Simulation summary

compound, space group, case, functional, remark, result, expt.
Mn1 O1 S3 Sr2, "Cmc21, no. 36", -, DFT (r2SCAN), -, calculated min. direct gap 2.03 eV, -
GeRu2O7, C2/c, -, r2SCAN+rVV10, -, average volume per atom 10.1 Å³ per atom, -
Ca3La2N4, Pnnm, -, DFT (r2SCAN), -, average volume per atom 17.7 Å³ per atom, -
L10 manganese aluminum, -, -, r2SCAN with spin-orbit coupling in second variation, -, orbital contribution μL to the moment of the most magnetic atom in r²SCAN 0.006 Bohr magnetons, -
Al3 Mo1 O6, "R-3, no. 148", -, r2SCAN+U, -, maximum local magnetic moment 1.70 Bohr magnetons; magnetization 0.00 T; ferromagnetic stabilization energy relative to the lowest competing magnetic order -11 meV per magnetic atom, -
Mo2 N3 W1, "P63mc, no. 186", -, DFT (r2SCAN), -, average volume per atom 10.1 Å³ per atom, -
Cr1 O6 Ti2, "I41md, no. 109", -, r2SCAN+U, -, energy by which the lowest altermagnetic ordering is favored over its best non-AM competitor -46.5 meV per magnetic atom, -
Ag3InHfO5, P4mm, -, DFT (r2SCAN), -, crystal density 7.99 g/cm3; formation energy with respect to competing phases 306 meV atom⁻¹; cohesion energy 4.53 eV per atom; density of states at the Fermi level 0.30 per eV per atom, -
O4 Pb2 Sb1 Tl1, "Pmn21, no. 31", -, r2SCAN+rVV10, -, crystal density 8.70 g/cm3; formation energy with respect to competing phases 2 meV atom⁻¹; cohesion energy 4.10 eV per atom, -
Pd1 Tl1, "P213, no. 198", (201) surface plane, DFT (r2SCAN), -, specific surface energy 0.59 J/m2, -
Hf2 In1 Mn1, "P4/mmm, no. 123", compare: mixture, DFT-PBEsol, -, volume V from the PBE functional revised for solids (PBEsol) 18.20 Å³ per atom; energy of formation ΔEf (GGA-PBEsol) -0.197 eV per atom; maximum local magnetic moment (PBEsol) 0.00 Bohr magnetons, -
ZnFeO2, P-4m2, -, r2SCAN+U, -, rigidity modulus 27 GPa; Young modulus 76 GPa, -
Al1 La2 O4, "I4/mmm, no. 139", -, DFT (r2SCAN), the magnetic order is undecided, maximum local magnetic moment 0.04 Bohr magnetons; magnetization 0.03 T; absolute spin polarisation at the Fermi level 25 %, -
Mg2Mn3Ga, R-3m, -, DFT (r2SCAN), -, bulk modulus 60 GPa, -
B8 Co2 Mg1 Ti1, "Amm2, no. 38", -, DFT (r2SCAN), -, rigidity modulus 160 GPa; Young modulus 392 GPa, -
Ga2 O5 Pd1, "C2/m, no. 12", -, DFT (r2SCAN), -, average volume per atom 11.4 Å³ per atom, -
Nb2 Pd1 Sn2, "Pbcm, no. 57", -, DFT (r2SCAN), -, E_form -0.28 eV per atom, -
Ir2FeGa, Cmcm, -, DFT (r2SCAN), -, magnetic moment per atom 0.00 μB/atom, -
MgZn2GaN3, R3m, -, AFQMC on cohesion (against r2SCAN), -, cohesive energy correction ΔE_coh from AFQMC 0.02 eV per atom, -
Al1 F7 Pb1, "Imma, no. 74", -, DFT (r2SCAN), -, rigidity modulus 21 GPa; Young modulus 51 GPa, -
In1 Sc1 Te2, "R-3m, no. 166", -, r2SCAN+rVV10, -, E_form -0.99 eV per atom, -
Co1 F4 Li1, "I41md, no. 109", -, r2SCAN+U, -, maximum local magnetic moment 3.10 Bohr magnetons; magnetization 0.00 T; ferromagnetic stabilization energy relative to the lowest competing magnetic order -34 meV per magnetic atom, "Co1 F4 Li1 (P21/c): ordered moment = 3.62 μB (for Co, at 2 K, by neutron diffraction, on a powder)"
Ge5 Pt3, "Pnma, no. 62", -, DFT (r2SCAN), -, E_form -0.36 eV per atom, -
I1 O6 Ru1 Sr2, "R-3, no. 148", -, DFT (r2SCAN), -, average volume per atom 15.7 Å³ per atom, -